Calculated properties

Experiment gives unstrained CuBS2 (I-42d) a band gap of 3.61 eV (powder, UV-Vis diffuse reflectance).
Q: What does HISS give for CuBS2 [I-42d] (uniaxial [110] strain of +1%, laterally clamped)?
A: The calculated bandgap is 3.23 eV.

Q: What does hybrid DFT (HSE06) give for MgInGa4S8 [F-43m] (-2% uniaxial strain along [111])?
A: The calculated bandgap is 0.00 eV.

Task: estimate the HISS result for AlNb2W3 [P4/mmm].
Answer: calculated bandgap 0.00 eV

Q: What does DFT (PBEsol) give for Rb2Li2CaZnSe4 [C222] (+1.12% shear strain between [010] and [001])?
A: The calculated bandgap is 2.05 eV.

Q: What does hybrid DFT (HSE06) give for rubidium dichloroiodide [P6_3/mmc]?
A: The calculated bandgap is 3.43 eV.

Q: What does PBE0 give for titanium orthosilicate [F-43m] (+1.5% isotropic strain within the (001) plane)?
A: The calculated bandgap is 6.41 eV.

Task: estimate the WC result for Sc2Te [I4/mmm] (+3% isotropic strain within the (001) plane).
Answer: calculated bandgap 0.00 eV

Task: estimate the hybrid DFT (HSE06) result for Ga7P4Sb3 [R3m] (with the lattice vectors of Ga7P4As3).
Answer: calculated bandgap 0.59 eV

Q: What does DFT (r2SCAN) give for Ag4Au2TaNbSe8 [P-4m2]?
A: The calculated bandgap is 1.38 eV.

Q: What does hybrid DFT (HSE06) give for VZr3Ti2N6 [P-3m1]?
A: The calculated bandgap is 0.00 eV.

Q: What does hybrid DFT (HSE06) give for Ag2Ga2S3Te [C2]?
A: The calculated bandgap is 1.90 eV.

Q: What does DFT (PBEsol) give for RbKSe5 [Cm]?
A: The calculated bandgap is 0.59 eV.

Q: What does PBEsol+SOC give for MnGa [P2_13] (pressure: 15 GPa)?
A: The calculated bandgap is 0.00 eV.

Experimentally, FeB (Pnma) has a band gap of 0 eV (a metal, no gap).
Q: What does vdW-DF2 give for iron monoboride [Cmcm]?
A: The calculated bandgap is 0.00 eV.

Q: What does hybrid DFT (HSE06) give for B5N2P2As [I-4m2] (-1% [001] uniaxial strain)?
A: The calculated bandgap is 1.01 eV.

Task: estimate the hybrid DFT (HSE06) result for Zn6S3Se2Te [P3m1] (+0.75% isotropic strain within the (0001) plane).
Answer: calculated bandgap 1.28 eV

Q: What does hybrid DFT (HSE06) give for Hf2ReS3Te3 [P3m1]?
A: The calculated bandgap is 0.00 eV.

In experiments on Zn0.6Mg0.4O (alloy, wurtzite, P63mc), the optical gap is 4.35 eV (film, 298 K, direct-gap plot, excitonic edge, barrier layer, optical transmittance).
Q: What does DFT (PBEsol) give for Mg2Zn3O5 [I4/mmm] (+1% isotropic strain within the (001) plane)?
A: The calculated bandgap is 1.49 eV.

Q: What does DFT-LDA give for LaGaOSeS [P2_1/m]?
A: The calculated bandgap is 1.83 eV.

Q: What does LDA+SOC give for VPd2Au [P4/mmm]?
A: The calculated bandgap is 0.00 eV.

Q: What does B3LYP+SOC give for In6AlN7 [R3m]?
A: The calculated bandgap is 1.18 eV.

Q: What does hybrid DFT (HSE06) give for WVC2 [R-3m] (with the lattice vectors of WTiC2)?
A: The calculated bandgap is 0.00 eV.

Q: What does HISS give for Si2CN4 [Aea2] (-1.2% [100] uniaxial strain)?
A: The calculated bandgap is 6.52 eV.

Q: What does HSEsol+SOC give for Al4AsSb3 [R3m]?
A: The calculated bandgap is 0.81 eV.